Computed values

Task: estimate the DFT-r2SCAN result for NbTa₅C₆ [P6̄2m, #189].
Answer: crystal density 12.21 g/cm^3, average nearest-neighbor distance ⟨d_NN⟩ 2.166 Å, a-axis lattice constant 5.291 Å, c-axis length 5.999 Å, average distance from Ta to its 3 nearest neighbors 2.180 Å and average distance from Nb to its 3 nearest neighbors 2.174 Å

Q: What does MACE-MPA-0 (machine-learned potential) give for ErRbTe₂ [R3̄m, #166]?
A: The Voigt–Reuss–Hill shear modulus is 15.71 GPa, the E_VRH is 39.27 GPa, the elastic modulus C11 is 53.56 GPa, the elastic modulus C12 is 12.92 GPa, the elastic modulus C13 is 15.40 GPa and the elastic modulus C33 is 41.75 GPa.

Task: estimate the DFT-HSE06 result for MoVTa₂C₄ [R3m, #160].
Answer: formation energy -0.44 eV atom⁻¹

Q: What does HSE12 give for AlCu₂Ca [R3̄m, #166]?
A: The calculated electronic band gap is 0.00 eV.

Task: estimate the MACE-MPA-0+D3(BJ) (machine-learned potential) result for CaCsBr₂Cl [Cmmm, #65].
Answer: Debye temperature derived from elastic moduli 181.3 K

Task: estimate the DFT-PBEsol result for AuIrTi₄ [P4/mmm, #123].
Answer: elastic modulus C33 187.1 GPa, elastic modulus C44 107.2 GPa, isotropically averaged Drude plasma energy 3.440 eV, bare in-plane plasma frequency ω_p,ab 3.747 eV, ω_p ∥ c 2.724 eV and ρ_0λ averaged over transport directions 16.27 10⁻¹⁶ Ω m²

Q: What does DFT-r2SCAN give for Ga₂Ni₃Mn [P3̄m1, #164] (+1.5% (0001) biaxial strain)?
A: The D(E) averaged from about 0.2 eV below to about 0.2 eV above E_F is 0.592 states/eV per atom, the spin polarization P close to the Fermi level is -30.14 %, the highest spin magnetic moment among all atomic sites is 3.841 Bohr magnetons, the strain energy E_s is 5.920 meV atom⁻¹ and the avg. in-plane stress (+ = tension) is 5.021 GPa.

Task: estimate the DFT-PBEsol result for Cu₂YMg [Fm3̄m, #225].
Answer: elastic modulus C44 25.27 GPa, isotropically averaged Drude plasma energy 5.611 eV, ρ_0λ averaged over transport directions 8.971 10⁻¹⁶ Ω m², Voigt-Reuss-Hill Poisson ratio ν_VRH 0.355, aggregate compressional wave velocity V_P 4.432 km/s and polycrystalline transverse sound velocity 2.100 km/s

Task: estimate the GW (G0W0@PBEsol) result for SnI2 [P3m1] (on the lattice of PbI2).
Answer: calculated direct gap E_g,dir 2.670 eV
Measurements on SnI2 (layered 2H-PbI2 type (1T) monolayer, P-3m1) find a band gap of 2.9 eV (monolayer, film, scanning tunnelling spectroscopy).

Task: estimate the PET-OMat-S (machine-learned potential) result for Al₂InNSb₂ [Cm, #8].
Answer: formation energy -0.23 eV atom⁻¹

Q: What does DFT-r2SCAN give for FeSi-type ruthenium monosilicide [P2₁3, #198] (+1.5% (001) biaxial strain)?
A: The strain energy E_s is 5.265 meV atom⁻¹ and the avg. in-plane stress (+ = tension) is 4.403 GPa.

Q: What does DFT-PBEsol give for Ga₈Sb₃As₅ [I4̄m2, #119]?
A: The atomic volume is 24.8 Å³/atom.

Task: estimate the DFT (LDA) result for MgPb₃S₂Se₂ [R3̄m, #166].
Answer: atomic volume 24.0 Å³/atom

Q: What does r²SCAN+D3(BJ) give for TiZrHf₂N₄ [Pmmm, #47]?
A: The D(E) averaged from about 0.2 eV below to about 0.2 eV above E_F is 0.350 states/eV per atom.

Q: What does HSE03 give for Ni₂SmP₂ [Fmmm, #69] (+1% (001) biaxial strain)?
A: The D(E) averaged from about 0.4 eV below to about 0.4 eV above E_F is 0.387 states/eV per atom and the highest spin magnetic moment among all atomic sites is 5.167 Bohr magnetons.

Task: estimate the DFT-PBEsol result for Cu₃PtRh₂ [Amm2, #38].
Answer: D(E) averaged from about 0.2 eV below to about 0.2 eV above E_F 1.168 states/eV per atom, Voigt–Reuss–Hill shear modulus 79.30 GPa, E_VRH 212.7 GPa, Voigt-Reuss-Hill Poisson ratio ν_VRH 0.341, aggregate compressional wave velocity V_P 5.070 km/s and polycrystalline transverse sound velocity 2.491 km/s

Q: What does r²SCAN+D3(BJ) give for Sb2S2Se [R-3m] (at 1.5 GPa)?
A: The lowest optical-branch frequency at the BZ center (negative for an imaginary mode) is 57.35 cm⁻¹.

Task: estimate the PET-MAD-S 1.6 (machine-learned potential) result for SnSc₂Te [R3m, #160].
Answer: lowest optical-branch frequency at the BZ center (negative for an imaginary mode) 102.0 cm⁻¹

Q: What does DFT-PBEsol give for Ga₂NbSn₃N₂ [P3m1, #156]?
A: The lowest optical-branch frequency at the BZ center (negative for an imaginary mode) is -46.28 cm⁻¹.

Task: estimate the RPA@r²SCAN result for Ru₂Nb [I4/mmm, #139].
Answer: formation energy -0.04 eV atom⁻¹

Task: estimate the DFT-PBEsol result for AlSc₃N₄ [Pm3̄m, #221] (-1.5% strain applied along the [001] axis).
Answer: calculated direct gap E_g,dir 0.198 eV

Task: estimate the DFT-HSE06 result for AlNiCrTi [F4̄3m, #216] (uniaxial ε_[001] = +2.4%, ε_⊥ = 0).
Answer: highest spin magnetic moment among all atomic sites 3.796 Bohr magnetons, strain energy E_s 4.556 meV atom⁻¹ and σ_uniaxial (tensile > 0) 4.216 GPa

Q: What does HSE12 give for La2NiP2 [I4/mmm] (remark: without LO-TO splitting)?
A: The maximum zone-center phonon frequency (no LO-TO splitting) is 390 cm⁻¹.

Task: estimate the r²SCAN+SOC result for Cu₂AgLi₂ [I4/mmm, #139] (remark: doubtful: it includes the strain energy of another functional's geometry).
Answer: ΔE_mix vs. I4/mmm Ag₃Cu₂ and I4/mmm Li₃Cu₂ -63.60 meV atom⁻¹